Simulation summary

1. trigonal Cd6Zn2SSe7 (P3m1, No. 156): DD-r²SCANH computed largest eigenvalue gap in the neighborhood of the Fermi level 2.033 eV, computed E_gap (HOMO-LUMO) 2.033 eV
2. rhombohedral ordered Si0.5Ge0.5 (R3m, No. 160), neutral Ge-on-Si antisite defect (GeSi) (site 5 of 8), 48 atoms per supercell: DFT-PBEsol computed largest eigenvalue gap in the neighborhood of the Fermi level 0.352 eV, computed E_gap (HOMO-LUMO) 0.352 eV; vs experiment: Si0.5Ge0.5 (alloy, amorphous): optical gap = 1.43 eV (film, hydrogenated a-Si,Ge:H, about 50 at.% Ge, magnetron sputtered, Tauc plot)
3. tetragonal In2Se5 (I4/m, No. 87), neutral missing In atom (VIn), 28 atoms per supercell: mBEEF computed largest eigenvalue gap in the neighborhood of the Fermi level 1.344 eV, computed E_gap (HOMO-LUMO) 0.020 eV
4. orthorhombic ordered Hg0.25Zn0.75Te (Pmn2_1, No. 31), Bi-on-Hg substitution (BiHg), site fraction 1/4: PBEsol+D3(BJ) computed largest eigenvalue gap in the neighborhood of the Fermi level 0.756 eV, computed E_gap (HOMO-LUMO) 0.000 eV
5. wolframite-type magnesium tungstate (P2/c, No. 13), Y-on-W substitution (YW), site fraction 1/8: HSEsol computed largest eigenvalue gap in the neighborhood of the Fermi level 2.304 eV, computed E_gap (HOMO-LUMO) 1.831 eV, net magnetic moment of the simulation cell (spin only) 1 μ_B, largest local magnetic moment (spin contribution) 0.799 μ_B; vs experiment: undoped MgWO4 (wolframite, P2/c): band gap = 4.06 eV (direct, optical absorption)
6. triclinic InAl5P2As4 (P1, No. 1), neutral In-on-Al antisite defect (InAl) (site 4 of 5), 24 atoms per supercell: DFT-HSE06 computed largest eigenvalue gap in the neighborhood of the Fermi level 2.320 eV, computed E_gap (HOMO-LUMO) 2.320 eV
7. RhClI2, sheet: DFT-HSE06 computed largest eigenvalue gap in the neighborhood of the Fermi level 2.466 eV, computed E_gap (HOMO-LUMO) 2.466 eV
8. LiNbO3-type zinc metagermanate (R3c, No. 161), Fe-on-Ge substitution (FeGe), site fraction 1/8: r²SCAN+rVV10 computed largest eigenvalue gap in the neighborhood of the Fermi level 1.123 eV, computed E_gap (HOMO-LUMO) 0.000 eV
9. trigonal TlMnAlF6 (P312, No. 149), neutral Tl self-interstitial (Tl_i), 27 atoms per supercell: DD-r²SCANH computed largest eigenvalue gap in the neighborhood of the Fermi level 5.197 eV, computed E_gap (HOMO-LUMO) 0.000 eV, net magnetic moment of the simulation cell (spin only) 16 μ_B, largest local magnetic moment (spin contribution) 4.690 μ_B
10. Cs2Sr2PAs (P4mm), neutral Cs vacancy (next to 1 P), 24-atom cell: DFT-HSE06 (remark: doubtful: the moment doesn't fit the electron count, so bands are partly filled on this k-mesh) computed largest eigenvalue gap in the neighborhood of the Fermi level 1.598 eV, computed E_gap (HOMO-LUMO) 0.000 eV, net magnetic moment of the simulation cell (spin only) 0.750 μ_B, largest local magnetic moment (spin contribution) 0.335 μ_B
11. Ag2W2O7 (P-1), Mo substituting for W (5-fold site), 1 in 8: DFT-r2SCAN computed largest eigenvalue gap in the neighborhood of the Fermi level 1.690 eV, computed E_gap (HOMO-LUMO) 1.690 eV
12. orthorhombic barium indate (Ima2, No. 46), Ge-on-In substitution (GeIn) (6-fold site), site fraction 1/8: DFT-HSE06 computed largest eigenvalue gap in the neighborhood of the Fermi level 1.994 eV, computed E_gap (HOMO-LUMO) 0.000 eV; vs experiment: Ba2In2O5 (Ima2): optical gap = 2.94 eV (at an unstated temperature, by diffuse reflectance spectroscopy, on a polycrystal)
13. hexagonal Mg2Ge3O8 (P6_3mc, No. 186), Zn-on-Mg substitution (ZnMg) (4-fold site), site fraction 1/4: LDA+U computed largest eigenvalue gap in the neighborhood of the Fermi level 2.514 eV, computed E_gap (HOMO-LUMO) 2.514 eV
14. triclinic NiBiAsO5 (P-1, No. 2), neutral Ni-on-As antisite defect (NiAs), 32 atoms per supercell: r²SCAN+rVV10 computed largest eigenvalue gap in the neighborhood of the Fermi level 0.504 eV, computed E_gap (HOMO-LUMO) 0.252 eV
15. monoclinic MgCd3Zn2O6 (Cm, No. 8): r²SCAN0 computed largest eigenvalue gap in the neighborhood of the Fermi level 2.824 eV, computed E_gap (HOMO-LUMO) 2.824 eV
16. monoclinic lanthanum diselenide (P2_1/c, No. 14): r²SCANh computed largest eigenvalue gap in the neighborhood of the Fermi level 0.972 eV, computed E_gap (HOMO-LUMO) 0.972 eV; vs experiment: LaSe2 (P21/c): band gap = 1.06 eV (film, optical transmission)